Simulation summary

cubic Lu2RhIr (space group #225) by r2SCAN -> ρph(300 K) along the best-conducting direction (r2SCAN) 4.35 uOhm cm, ratio of the largest to the smallest principal resistivity calculated with r2SCAN 1, electrical resistivity due to phonon scattering at 77 K, calculated with Ziman's formula and the r2SCAN functional 0.84 uOhm cm, phonon-limited temperature coefficient of resistivity α (r2SCAN, 300 K) 0.35 % per K, τ_Drude (300 K, r2SCAN) 68.3 fs, Drude plasma frequency calculated with r2SCAN 4.06 eV
monoclinic HfTiO4 (space group #13) by r2SCAN -> K0 201 GPa [experiment: HfTiO4 (columbite-type (alpha-PbO2), disordered cations, Pbcn): bulk modulus 147 GPa (ceramic, 300 K, high-pressure x-ray diffraction)]